At the r²SCAN level, Ba2RhIr2B2 in No. 12 shows a density of 10.31 g/cm³, a cohesive energy of 5.53 eV/atom and a states at Fermi level of 0.47 per eV per atom.
According to GGA-PBE, Cr2ZrTe4 in No. 12 has a net moment of 1.02 μB per atom.
According to HSE, GeTe in P213 has a calculated band gap of 1.33 eV. When GeTe (amorphous) is measured, the optical gap is 0.7 eV (298 K, Tauc extrapolation, optical absorption).
According to optB86b-vdW, Ti2AgHg in P4/mmm (remark: the magnetic order is undecided) has a largest atomic moment of 0.05 μB, a magnetisation of 0.02 T, a size of the spin polarisation at Fermi level of 3 % and a lead of parallel spins over the best other order of 2 meV per magnetic atom.
At the DFT (HSE06) level, VSbO4 in No. 65 (start: HSE06) shows a band gap of the HSE06 run from which G0W0 starts of 2.60 eV.
According to r²SCAN, BaMo3Se3 in No. 176 has an energy of formation of -0.98 eV per atom.
According to r²SCAN, NaNbF6 in No. 225 has a density of 2.63 g/cm³, an energy above competing phases of -47 meV/atom and a cohesive energy of 4.96 eV/atom.
At the r²SCAN level, Zn2VN3 in No. 36 shows a calculated band gap of 1.47 eV. As measured, Zn2VN3 (alloy, P63mc) has a band gap of 2.15 eV (film, optical transmittance edge).
At the r²SCAN level, Li2TeO4 in No. 91 shows an energy of formation of -1.68 eV per atom.
According to GGA-PBE, KMgBr3 in No. 62 has an energy of formation of -1.61 eV per atom.
At the r²SCAN level, LaPt2AlSn in P4/nmm shows a net moment of 0.00 μB per atom.
At the HSEsol level, zinc-blende MgTe shows an energy of formation of -1.01 eV per atom. Experiment gives MgTe (phase not stated) a formation enthalpy of -50 kcal/mol (298 K).
According to r²SCAN+rVV10, Ba2CuO2Cl2 in No. 11 has a volume of 22.1 Å³ per atom.
According to r²SCAN, LiMg2OsH5 in No. 36 has a net moment of 0.00 μB per atom.
At the r²SCAN level, Ca2RhRuO6 in No. 12 shows a net moment of 0.10 μB per atom.
At the r²SCAN level, Nb3F14 in C2/m shows a largest atomic moment of 0.40 μB, a magnetisation of 0.00 T and a lead of parallel spins over the best other order of -11 meV per magnetic atom.
At the r²SCAN+rVV10 level, Y(OH)F2·H2O in No. 62 shows a net moment of 0.00 μB per atom.
According to r²SCAN linear response, Sr2NiO2Cl2 in No. 139 has a magnon bandwidth by linear response of 114 meV, a Curie-Weiss temperature by linear response of -369 K, a magnon speed by linear response of 50.5 km/s and a mean-field Néel temperature by linear response of 398 K.
At the r²SCAN level, Mg2SnO4 in Pnma shows a net moment of 0.00 μB per atom.
According to GGA-PBEsol, Ba2Ce2Mg2N5 in No. 164 has a net moment of 0.00 μB per atom.
According to r²SCAN, SrYb in No. 227 has a net moment of 0.00 μB per atom.
According to r²SCAN+D4, (CNCl)(CCl4) in No. 11 has an energy above competing phases of 189 meV/atom.
According to r²SCAN, a (0001) slab of Li3Nd2ErSe2S4 in No. 164 (remark: 4f levels left out) has an ionization potential of 4.70 eV.
According to r²SCAN, Co3GeO6 in No. 146 has a volume of 9.4 Å³ per atom.
According to r²SCAN+rVV10, t-BaSnF4 has an energy of formation of -3.39 eV per atom.
At the r²SCAN level, Ti3Rh in No. 223 shows an energy of formation of -0.44 eV per atom.
At the DD-r²SCANH level, K2P4S11 in No. 1 shows a calculated band gap of 3.27 eV.
At the HSE level, PdPt3S4 in P42/m shows a calculated least direct gap of 1.32 eV.
At the r²SCAN+U level, RbVF4 in No. 127 shows a spin polarisation of a current along its best direction of 0.0 %, a largest altermagnetic splitting of 0.00 eV, a mean altermagnetic splitting of 0.000 eV and a lead of the best altermagnetic order over the best other of -5.9 meV per magnetic atom.
According to r²SCAN, NaLiSi3O7 in No. 20 has an electronic permittivity by r2SCAN of 2.34.
At the GGA-PBE level, Li2OsPtB2 in No. 43 shows a net moment of 0.00 μB per atom.
According to GGA-PBEsol, Heusler SmCu2In has a PBEsol gap of the bands other than f, at the valence in the Hubbard-I limit of 0.0 eV.